Within WC, PtAu in P4/mmm is found to have a calculated bandgap energy of 0.00 eV. As measured, Au0.5Pt0.5 (alloy) has a band gap of 0 eV (metallic, no gap).
Within PBEsol+DMFT, Ba2Cu2Cr2Te5S in Pm is found to have a calculated bandgap energy of 0.27 eV.
Within HSE, the (010) Pd5Au surface in C2/m (film 4.1 angstroms in thickness) is found to have a calculated bandgap energy of 0.00 eV.
Within HSE, Fe3Ga2SiGe3 in Cmcm is found to have a calculated bandgap energy of 0.00 eV.
Within DFT-LDA, the (10-10) Nb4V2Mo3 surface in P-3m1 (film 7.8 angstroms in thickness) is found to have a calculated bandgap energy of 0.00 eV.
the (11-20) CaHgBr2 surface in R-3m (film 6.2 angstroms in thickness) was studied in GGA-PBEsol, where its calculated bandgap energy equals 3.12 eV.
BaCu2Si in C2/m was studied in DFT-LDA, where its calculated bandgap energy equals 0.00 eV.
Within r2SCAN+SOC, the (11-20) surface of TiNb2Ru3 in P-3m1 (6.6 Å film) is found to have a calculated bandgap energy of 0.00 eV.
the (101) BaPbCl4 surface in P4/mmm (film 16.3 angstroms in thickness) was studied in optB88-vdW, where its calculated bandgap energy equals 3.18 eV.
Within r²SCAN, the (010) CaMg5Pt6 surface in Cmmm (film 19.1 angstroms in thickness) is found to have a calculated bandgap energy of 0.00 eV.
CdIn2SiAs4 in I-42m was studied in HSE, where its calculated bandgap energy equals 0.99 eV.
Within r2SCAN-L, the (010) CaAuInGa surface in Cmc2_1 (film 15.8 angstroms in thickness) is found to have a calculated bandgap energy of 0.00 eV.
NbMnIrAl in F-43m was studied in HSE (remark: doubtful), where its calculated bandgap energy equals 0.64 eV.
Within HSE12s, a sheet of Hf4NbS10 in C2/m (1 layer) is found to have a calculated bandgap energy of 0.00 eV.
Within HSE, the (11-20) LiBaP surface in P-6m2 (film 13.1 angstroms in thickness) is found to have a calculated bandgap energy of 1.19 eV.
the (110) TaCo surface in Cmcm (film 12.7 angstroms in thickness) was studied in HSE, where its calculated bandgap energy equals 0.00 eV.
Within HSE, CaAu2Al in R-3m is found to have a calculated bandgap energy of 0.00 eV.
Within PBE0, RuAg2SOF4 in Cm is found to have a calculated bandgap energy of 1.40 eV.
Within HISS+SOC, a nanosheet of Ta2ReS5Se in Cm (number of layers: 1) is found to have a calculated bandgap energy of 0.00 eV.
K4AuBr2Cl in P2/m was studied in GGA-PBEsol, where its calculated bandgap energy equals 3.27 eV.
Within BEEF-vdW, the (110) Hf2NbGa surface in P4/mmm (film 12.1 angstroms in thickness) is found to have a calculated bandgap energy of 0.00 eV.
Within HSE03, the (110) Sc3CP surface in Cmcm (film 13.3 angstroms in thickness) is found to have a calculated bandgap energy of 0.00 eV.
Within r²SCAN, the (100) CdZn4S5 surface in Imm2 (film 5.8 angstroms in thickness) is found to have a calculated bandgap energy of 2.71 eV. Experimentally, CdZn4S5 (alloy, F-43m) has a band gap of 3.25 eV (film, 190 nm, optical absorption).
the (010) SrZnSn2 surface in P2_1/m (film 11.3 angstroms in thickness) was studied in r²SCAN, where its calculated bandgap energy equals 0.00 eV.
Within PBEsol+D3(BJ), In3GaAs4 in P3m1 is found to have a calculated bandgap energy of 0.00 eV. When In3GaAs4 (alloy, F-43m) is measured, the band gap is 0.57 eV (13 K, photoluminescence).
A nanosheet of AlCl3 in R-3 (number of layers: 1) was studied in HLE17, where its calculated bandgap energy equals 6.37 eV.
Within r2SCAN+SOC, the (100) ZrS surface in P4/nmm (film 8.9 angstroms in thickness) is found to have a calculated bandgap energy of 0.00 eV. Experiment gives bulk ZrS (NaCl type, Fm-3m) a band gap of 0 eV (a metal, no gap).
Within HSE, Sr2GeS4 in Fddd is found to have a calculated bandgap energy of 3.36 eV.
Within DFT-LDA, the (110) surface of Ag7Al3 in Pmm2 (4.7 Å film) is found to have a calculated bandgap energy of 0.00 eV.
Within DFT-LDA, Ti4CrN5 in I4/mmm (remark: not the ground state) is found to have a calculated bandgap energy of 0.00 eV.
A nanosheet of CuSO4 in P2_1/m (number of layers: 1) was studied in HISS (remark: not the ground state), where its calculated bandgap energy equals 4.58 eV.
A thin film exposing the (110) face of MnNi3Ga (thickness ≈ 8 Å, indices referred to the ordered cell) was studied in HISS, where its calculated bandgap energy equals 0.00 eV.